Computed values

When Na2CoAlO4 [Imma] is calculated with HSE, the theoretical band gap Eg is 4.06 eV.
We ran HSE on Te15O32F24 [P1] and found that its theoretical band gap Eg is 3.11 eV.
Measurements on BaO (Fm-3m) find a band gap of 3.95 eV. We ran r²SCAN on BaO (barium monoxide) [Amm2] and found that its theoretical band gap Eg is 1.11 eV.
We ran r²SCAN on MnScN2 [C2/m] and found that its theoretical band gap Eg is 0.73 eV.